[DFT-r2SCAN] GdRuO3 perovskite: largest atomic moment = 6.84 μB, magnetisation = 1.19 T, size of the spin polarisation at Fermi level = 100 %, lead of parallel spins over the best other order = -9 meV per magnetic atom
[DFT-r2SCAN] monoclinic V2O3(OH) (space group Pm): volume = 9 Å³/atom
[r²SCAN+rVV10] triclinic TlReO4 (space group P-1): volume = 17 Å³/atom [observed: TlReO4 (P21/c): volume 18.22 Å³/atom (diffraction)]
[r²SCANh] tetragonal CaSiN2 (space group I-42d): formation energy = -1.4 eV/atom
[DFT-r2SCAN] orthorhombic Lu2Ni9AlH (space group Amm2): largest atomic moment = 0.45 μB, magnetisation = 0.13 T, size of the spin polarisation at Fermi level = 49 %, lead of parallel spins over the best other order = 14 meV per magnetic atom
[DFT-r2SCAN] TlCuF3 (space group I4/mcm): calculated band gap = 1.6 eV
[DFT-r2SCAN] cubic NaCa2Tl (space group Fm-3m): volume = 30 Å³/atom
[DFT-r2SCAN] RbB5C (space group P4mm), no spin: calculated least direct gap = 1.17 eV
[DFT-HSE06] trigonal Ba3Cd2Sb2Te2 (space group P-3m1): calculated band gap = 0.8 eV
[DFT-HSE06] hexagonal BaAuBi (space group P63/mmc): magnetic moment = 0.0 μB/atom
[r²SCAN+D4] claudetite II (As2O3): calculated least direct gap = 3.95 eV [observed: band gap 4.0 eV (monoclinic)]
[DFT-r2SCAN] Mn3FeN (space group P4/mmm): volume = 12 Å³/atom
[DFT-r2SCAN] monoclinic Na2CdIrO4 (space group P2/m): magnetic moment = 0.1 μB/atom
[DFT-PBEsol] Cu2As2O7 (space group C2/m): width W of the frontier d bands = 2.37 eV, strongest hopping in the frontier d bands = 0.300 eV, spread of the frontier d orbitals' levels = 1.22 eV
[r²SCAN+rVV10] Mn4SiTe2 (space group I4/mmm): volume = 23 Å³/atom
[r²SCAN+U] monoclinic BaCoO2 (space group P21/c): formation energy = -2.1 eV/atom
[r²SCAN+rVV10] Hf2Br3Cl3 (space group Amm2): formation energy = -1.8 eV/atom
[DFT-r2SCAN] monoclinic LiScF4 (space group P2/c): formation energy = -3.9 eV/atom
[r²SCAN+D4] rhombohedral IrTe6Cl3 (space group R-3c): volume = 29 Å³/atom
[DFT-r2SCAN] RbAgAlF6 (space group Imma): magnetic moment = 0.0 μB/atom
[PBE+U] Cs3Co3FeO8 (space group P-4): density = 4.30 g/cm³
[r²SCAN+rVV10] BaAlSn (space group P-6m2): volume = 32 Å³/atom
[r²SCAN+U] orthorhombic KFeO2 (space group Ima2): largest atomic moment = 3.66 μB, magnetisation = 0.00 T, lead of parallel spins over the best other order = -331 meV per magnetic atom [observed: KFeO2 (Pbca): ordered moment 3.91 μB (for Fe)]
[G0W0 from r²SCAN] rhombohedral KBrF6 (space group R-3m): least direct gap by G0W0 from r2SCAN = 7.11 eV, excess of the least direct gap over the band gap by G0W0 from r2SCAN = 0.03 eV